Compound & Symmetry & Functional & E$_{form}$ [eV atom⁻¹] & measured \\
\hline
hexagonal CoLiO2 & P6_3mc & DFT (PBE) & -1.5 & CoLiO2 (R-3m): formation enthalpy = -678.1 kJ/mol (powder, 298 K, high-temperature oxide melt drop solution calorimetry) \\